DFT results

Compound	Symmetry	Case	experimental value	Functional	Result
Bi2S3	P21/m	-	Bi2S3 (Pnma): smallest direct gap 1.7 eV (electrodeposited film)	HSE06	computed min. direct gap 1.827 eV
Bi2 Mg1 Te4	R-3m	-	-	DD-r²SCANH	computed min. direct gap 1.206 eV
Al1 Ga3 Na4 O8	P1	lattice parameters set to Cu4AlGa3O8 values	-	HSE12	computed min. direct gap 5.930 eV
Al6 As5 P1	R3	-	-	WC	computed min. direct gap 1.930 eV
O1-NiO2	P-3m1	+1.6% [1-100] uniaxial strain	-	PBEsol0	computed min. direct gap 3.544 eV
C4 Cl4 S3	P-1	under 3 GPa pressure	-	HSE06+D3(BJ)	computed min. direct gap 2.900 eV; reciprocal of the direction-averaged inverse hole effective mass 3.461 m_0
In3 K2	I4/mmm	-	-	HISS+SOC	computed min. direct gap 0.803 eV
CdMgSSe	R3m	-	-	r²SCAN	computed min. direct gap 1.714 eV
BaMoO4	I41/amd	-	BaMoO4 (I41/a): band gap 4.43 eV (Urbach fit of absorption edge)	r²SCAN	computed min. direct gap 4.360 eV
O4 Si1 Zn2	I4/mmm	-	O4 Si1 Zn2 (willemite, R-3): band gap 5.4 eV	HSE06	computed min. direct gap 3.991 eV
PbSnTe2	Amm2	-	-	HSE06@PBE	computed min. direct gap 1.045 eV
CdSiO3	R-3	on the lattice of ZnSiO3	unstrained CdSiO3 (P21/c): band gap 5.1 eV (powder, 10 K, synchrotron UV-VUV luminescence excitation edge)	HSE06	computed min. direct gap 5.645 eV